1. cubic O3RuSr: GGA-PBE (remark: not the ground state) density 6.263 g/cm³, mean distance to the nearest neighbour 2.152 Å, lattice constant a 3.974 Å, mean distance from the Ru site to its 6 nearest neighbours 1.987 Å; vs observed: O3RuSr (orthorhombic, Pnma): density = 6.484 g/cm³
2. Sn8S2Se3Te3 (Pmm2): GGA-PBE formation energy -0.34 eV per atom
3. Ge7Mn4Nd2Sc2 (Fmm2): GGA-PBE lattice constant a 5.465 Å, lattice constant b 19.74 Å, lattice constant c 19.68 Å
4. LaScO3 (P3m1): SevenNet-l3i5+D3(BJ) (machine-learned potential) volume 13.8 Å³ per atom; vs observed: LaScO3 (Pnma): volume = 13.31 Å³/atom (diffraction)
5. ordered Cd0.5Mg0.5S0.75Se0.25 (Pmm2): PBE+D3 calculated smallest direct gap 1.802 eV
6. HfO6SnSr2 (P4/mbm): GGA-PBE (remark: doubtful) hole mass (harmonic mean over directions) 2.340 m_e
7. Ga3Al3AsP5 (P1): GGA-PBE lattice constant a 5.545 Å, lattice constant b 6.786 Å, lattice constant c 7.840 Å, density 3.378 g/cm³, mean distance to the nearest neighbour 2.389 Å, shortest distance from P to its first shell of neighbours 2.380 Å
8. In2PAs (R3m), +2.4% biaxial strain in the (11-20) plane: GGA-PBE energy relative to the unstrained cell 10.30 meV/atom, mean in-plane stress, positive in tension 2.432 GPa
9. BaCaRu2O6 (Imm2), on the lattice of BaSrRu2O6: HSE magnetic moment 0.40 μB per atom
10. ordered Ta0.25Nb0.75P (C2), -1.5% uniaxial strain along [100]: GGA-PBEsol longest distance from Ta to its first shell of neighbours 2.527 Å, mean transverse strain 0.394 %
11. Bi2Te3, ultrathin sheet, +2.25% biaxial strain in its plane: HSE06+D4 calculated smallest direct gap 1.675 eV
12. Ge3S2Se (Immm): GGA-PBEsol calculated band gap 0.00 eV
13. Ga6TaW (C2/m): DFT-LDA (remark: doubtful: it includes the strain energy of another functional's geometry) formation energy -0.04 eV per atom
14. ordered ZrS1.5Se0.5 (P-3m1): MACE-MPA-0+D3(BJ) (machine-learned potential) volume 22.8 Å³ per atom
15. BaHf3O9Sr2 (P4/mmm): r²SCAN (remark: doubtful) formation energy -3.73 eV per atom
16. PtTe4V (P2/m), +2.4% biaxial strain in the (001) plane: GGA-PBEsol density of states within about 0.2 eV of the Fermi level 0.658 states/eV per atom, spin polarisation near the Fermi level 51.81 %, largest spin moment on one atom 1.631 μB, energy relative to the unstrained cell 4.669 meV/atom, mean in-plane stress, positive in tension 1.093 GPa